First-principles data

DFT (PBEsol) gives NdCuGa3 in I4mm an E_form of -0.56 eV/atom.

r²SCAN+rVV10 gives RhPS in #29 a magnetic moment of 0.00 Bohr magnetons per atom.

r2SCAN meta-GGA predicts that Na4CoO4 in #2 has a calculated lowest direct bandgap of 1.51 eV.

DFT (PBE) predicts that Rb2Na3InS4 in #132 has a calculated VBM–CBM gap of 2.06 eV.

r2SCAN meta-GGA gives CaBi2Ta2O9 in Fmm2 a density of 8.29 g cm⁻³, an energy relative to competing phases of 34 meV per atom and a cohesive energy Ec of 6.01 eV/atom.

r2SCAN meta-GGA gives Co2VGe in #225 a shear modulus G of 90 GPa and a Young's modulus (Y) of 239 GPa.

r2SCAN meta-GGA gives CaNi4Sn2 in #140 a density of 7.48 g cm⁻³, an energy relative to competing phases of -21 meV per atom, a cohesive energy Ec of 4.20 eV/atom and a DOS at the Fermi level of 0.57 per eV per atom.

Slack's formula on r²SCAN+rVV10's elastic constants gives RbVCl3 in #194 a κL (Slack, 300 K) of 0.3 W m-1 K-1.

DFT (PBE) predicts that Lu2Hf3O9 in #8 has a density of 9.81 g cm⁻³, an energy relative to competing phases of 45 meV per atom and a cohesive energy Ec of 7.42 eV/atom.

r²SCAN+rVV10 predicts that Cs3GaTe3 in #189 has an E_form of -1.07 eV/atom.

r2SCAN meta-GGA predicts that MnCoB2 in #26 has a density of 7.01 g cm⁻³, an energy relative to competing phases of 63 meV per atom, a cohesive energy Ec of 5.40 eV/atom and a DOS at the Fermi level of 0.39 per eV per atom.

r2SCAN meta-GGA gives ZrFeCo2 in #225 an E_form of -0.18 eV/atom.

PBE+U gives cubic perovskite thallium manganese trichloride a magnetic moment of 0.00 Bohr magnetons per atom.

DFT (PBE) predicts that LaSeCl in Pnma has a density of 5.48 g cm⁻³, an energy relative to competing phases of 13 meV per atom and a cohesive energy Ec of 4.98 eV/atom.

DFT (PBE) gives Ti3Ni4 in #148 a volume per atom of 13.2 Å3/atom. Experiment gives Ti3Ni4 (R-3) a volume of 13.03 Å³/atom (293 K, diffraction).

DFT (PBE) predicts that HfTi2Ni9 in R3m has a density of 9.11 g cm⁻³, an energy relative to competing phases of 15 meV per atom, a cohesive energy Ec of 5.47 eV/atom and a DOS at the Fermi level of 0.30 per eV per atom.

HSE06 hybrid DFT predicts that KV4O5 in #1 has an electronic band gap at the HSE06 level of 1.54 eV.

r2SCAN meta-GGA predicts that Ra3SiO5 in P-43m has a volume per atom of 19.8 Å3/atom.

PBEsol, at 300 K with vibrations predicts that CaRuGe in #129 has a finite-temperature volume V at room temperature (DFT-PBEsol, vibrations included) of 20.38 Å3/atom.

r2SCAN meta-GGA gives NaBa2CuO4 in #139 a density of 5.52 g cm⁻³, an energy relative to competing phases of -31 meV per atom and a cohesive energy Ec of 4.56 eV/atom.

DFT (PBE) gives AgCuO2 in #47 a volume per atom of 13.2 Å3/atom. As measured, AgCuO2 (R-3m) has a volume of 12.39 Å³/atom (diffraction).

r2SCAN meta-GGA predicts that LuNi4C in #191 has an E_form of -0.26 eV/atom.

r²SCAN+rVV10 predicts that TlPd2Se3 in #164 has a volume per atom of 22.5 Å3/atom.

r2SCAN meta-GGA predicts that SmB3O6 (samarium metaborate) in #5 has a volume per atom of 11.0 Å3/atom. In experiments on SmB3O6 (C2/c), the volume is 10.00 Å³/atom (diffraction).